DFT results

compound	space group	case	method	bulk modulus B [GPa]	observed
Ta2Mo3	R-3m	-	DFT-PBEsol	253	-
tetragonal Hf₂TiZrN₄	I-4m2	-	PET-MAD-S 1.6 (machine-learned potential)	225	-
Rb3TaO8	I-42m	-	DFT-PBEsol	32	-
tetragonal Zn₂Li₂AsP	P-4m2	1 + 1 superlattice	DFT-PBEsol	65	-
tetragonal Zn₂CdSeTe₂	I-4m2	-	Stillinger-Weber (force field)	56	-
tetragonal BPSe₄	I-4	-	MACE-MPA-0 (machine-learned potential)	27	-
HfGe3O8	Immm	-	DFT-PBEsol	223	-
rhombohedral AlScN₂	R-3m	-0.8% biaxial strain in the (0001) plane	DFT-PBEsol	246	-
RuCuAl2	P4/mmm	-	PET-OMAD-S (machine-learned potential)	159	-
rutile stannic oxide	-	at 1.5 GPa	DFT-PBEsol	198	SnO2 (P42/mnm) at ambient pressure: bulk modulus 203 GPa (polycrystal, 293 K, adiabatic)
orthorhombic Al₄Sr	Fmmm	-	DFT-PBEsol	57	-
monoclinic Mo₂TiTa	P2/m	-	MACE-MPA-0 (machine-learned potential)	213	-
tetragonal Al₂AsSb	P-4m2	-1% biaxial strain in the (001) plane	DFT-PBEsol	64	-
orthorhombic Cu₂MoTi	Pmmm	-	PET-OMat-S (machine-learned potential)	158	-
wurtzite ZnS	P63mc	at 8 GPa	DFT-PBEsol	113	ZnS (P63mc) at ambient pressure: bulk modulus 80 GPa (energy-dispersive x-ray diffraction in a diamond anvil cell)
L10 PtZn	P4/mmm	-	DFT (r2SCAN)	198	-